First-principles data

HfSiCN (R3m) was studied in r²SCAN, where its N(E) within ~0.2 eV of EF equals 0.243 states/eV per atom and its average Fermi velocity equals 6.791 10⁵ m/s.

Within GGA-PBEsol, MoReS4 (Cm) is found to have a N(E) within ~0.2 eV of EF of 0.454 states/eV per atom.

A two-dimensional crystal of NbSe2 (+3% uniaxial strain along a shortest lattice vector) was studied in WC, where its N(E) within ~0.2 eV of EF equals 0.685 states/eV per atom.

Within GGA-PBEsol, Nb3Co3Ge2Si (P-62m) (-1% biaxial strain in the (10-10) plane) is found to have a N(E) within ~0.2 eV of EF of 0.788 states/eV per atom, a spin polarization near the Fermi level of -4.73 %, a largest atomic spin magnetic moment of 0.396 μ_B, a strain-induced change in total energy of 3.461 meV atom⁻¹ and an average in-plane stress (tensile positive) of -3.692 GPa.

Measurements on FeO (Fm-3m) find an ordered moment of 4.03 μB (for Fe, for the composition Fe₀.₉₉O, at 8 K, by neutron diffraction, on a powder). Within LDA, FeO (P42/mmc) (remark: not the ground state) is found to have a N(E) within ~0.2 eV of EF of 0.973 states/eV per atom, an average Fermi velocity of 1.722 10⁵ m/s, a spin polarization near the Fermi level of -66.97 % and a largest atomic spin magnetic moment of 2.132 μ_B.

Within LDA, Ru2RhCo (P2/m) (+1.12% shear strain between [100] and [010]) is found to have a N(E) within ~0.2 eV of EF of 1.124 states/eV per atom, an average Fermi velocity of 4.624 10⁵ m/s, a strain-induced change in total energy of 1.046 meV atom⁻¹ and a τ_shear of 2.398 GPa.

Within r²SCAN, SbSe3 (P4/mmm) (+5.4% shear strain between [001] and [100]) is found to have a N(E) within ~0.2 eV of EF of 0.561 states/eV per atom, a strain-induced change in total energy of 2.593 meV atom⁻¹ and a τ_shear of 0.576 GPa.

Within PBEsol+SOC, Zr2PtNi (P4/mmm) is found to have a N(E) within ~0.2 eV of EF of 1.109 states/eV per atom and an average Fermi velocity of 3.904 10⁵ m/s.

Ta3Si5 (P4/mmm) (at 5 GPa) was studied in PW91, where its N(E) within ~0.2 eV of EF equals 0.755 states/eV per atom.

Zr5Nb3 (Pm) was studied in r²SCAN, where its N(E) within ~0.2 eV of EF equals 1.159 states/eV per atom.

IrCu (Pm-3m) was studied in PW91, where its N(E) within ~0.2 eV of EF equals 1.751 states/eV per atom and its average Fermi velocity equals 3.122 10⁵ m/s.

In3NPAs (P3m1) (+1.5% biaxial strain in the (0001) plane) was studied in r2SCAN+D3(BJ), where its N(E) within ~0.2 eV of EF equals 0.093 states/eV per atom.

PtIrSi2 (Pmn21) (-1% biaxial strain in the (001) plane) was studied in LDA, where its N(E) within ~0.2 eV of EF equals 0.130 states/eV per atom, its strain-induced change in total energy equals 3.701 meV atom⁻¹ and its average in-plane stress (tensile positive) equals -4.134 GPa.

Mg4CuSe5 (I4/mmm) (+0.75% biaxial strain in the (001) plane) was studied in GGA-PBEsol, where its N(E) within ~0.2 eV of EF equals 0.323 states/eV per atom, its strain-induced change in total energy equals 0.965 meV atom⁻¹ and its average in-plane stress (tensile positive) equals 1.016 GPa.

Cu2NiSn (F-43m) (at 10 GPa) was studied in r²SCAN, where its N(E) within ~0.2 eV of EF equals 0.345 states/eV per atom and its average Fermi velocity equals 9.260 10⁵ m/s.

Within GGA-PBE, rock-salt InN (Fm-3m) (remark: doubtful) is found to have a N(E) within ~0.2 eV of EF of 0.014 states/eV per atom.